First-principles data

YMn2Ga2C (P4/mmm), -1% uniaxial strain along [100] | HISS | mean atomic volume: 16 A^3/atom
ordered Zn2PtIn0.5Al0.5 (P-6m2) | PET-OMAD-S (machine-learned potential) | mean atomic volume: 16 A^3/atom
Ta2NbGe6 (C222) | HISS | mean atomic volume: 16 A^3/atom
ScSe (P6_3/mmc) | vdW-DF-cx | mean atomic volume: 20 A^3/atom [experiment: ScSe (Fm-3m): volume = 20.09 Å³/atom (diffraction)]
Mg3Pt6Co2Ni (C2/m) | MACE-MPA-0 (machine-learned potential) | mean atomic volume: 15 A^3/atom
I2Br (C2), +3% strain applied along the [010] axis | r2SCAN+D3(BJ) | mean atomic volume: 41 A^3/atom
Co2NiIn3 (P4/mmm) | HISS (remark: doubtful) | mean atomic volume: 16 A^3/atom
SrCo3O4 (P4/mmm) | DFT (PBEsol) | mean atomic volume: 13 A^3/atom